First-principles data

1. Ti3TaIn2 (P4/mmm): MACE-MPA-0 (machine-learned potential) volume 18.8 Å^3/atom
2. LaIn₂BiTeS₃ (Pm): GGA-PBEsol volume 28.5 Å^3/atom
3. gold (Au) (Fm3̄m): WC volume 17.1 Å^3/atom [experimental value: volume 16.96 Å³/atom (diffraction)]
4. Sc₂SnSe₃S (Cm): HSE volume 26.0 Å^3/atom
5. BaSrMg (Imma): vdW-DF2 volume 46.4 Å^3/atom
6. Sc3AlN4 (Pm-3m): rSCAN volume 10.7 Å^3/atom
7. MnRh (Pm3̄m), +2.4% biaxial strain parallel to (110): GGA-PBEsol volume 13.7 Å^3/atom [experimental value: unstrained MnRh (Pm-3m): volume 14.20 Å³/atom (diffraction)]
8. BaAg₅ (F4̄3m): vdW-DF volume 24.4 Å^3/atom [experimental value: BaAg5 (P6/mmm): volume 21.94 Å³/atom (diffraction)]
9. YSc₂In₃S₆ (C2/m): r²SCAN+SOC volume 23.7 Å^3/atom
10. Cd₄MnSe₂Te₃ (Imm2): GGA-PBEsol (remark: not the ground state) volume 30.8 Å^3/atom
11. Ti2Ir3RhSn2 (C222): GGA-PBEsol volume 15.4 Å^3/atom
12. KGaSn (P6₃/mmc): HSE volume 33.6 Å^3/atom
13. Ag₂HgGeTe₄ (I4̄), +1.5% biaxial strain parallel to (001): SG4 volume 31.4 Å^3/atom
14. TaSi (P6̄m2): r²SCAN volume 15.9 Å^3/atom
15. Pt₅Al (P4/mmm): EAM (force field) volume 15.1 Å^3/atom
16. CdZn₄S₂Te₃ (R3m): Stillinger-Weber (force field) volume 25.9 Å^3/atom
17. L12 PtNi₃, +1% biaxial strain parallel to (110): GGA-PBEsol volume 11.8 Å^3/atom
18. zinc silicate (Zn₂SiO₄) (Cmc2₁): HSE volume 9.0 Å^3/atom [experimental value: Zn2SiO4 (R-3): volume 12.42 Å³/atom (diffraction)]
19. FrCs₂ScF₆ (I4/m): r²SCAN volume 22.4 Å^3/atom
20. CuAuCdSnTe₄ (I4̄): SCAN+rVV10 volume 30.6 Å^3/atom
21. MnZnCo₂Se₄ (P4̄2m): MACE-MPA-0 (machine-learned potential) (remark: doubtful: it relaxed to a cell whose proportions differ from the given one's by over 8%) volume 20.8 Å^3/atom
22. AgCdI₃ (C2/m): GGA-PBEsol volume 34.5 Å^3/atom
23. Ba₂Cu₃AgO₄ (C2/m), at 3 GPa: PET-OMat-S (machine-learned potential) volume 16.8 Å^3/atom
24. TiMo₂SiC₂ (P6₃/mmc): r²SCAN volume 11.7 Å^3/atom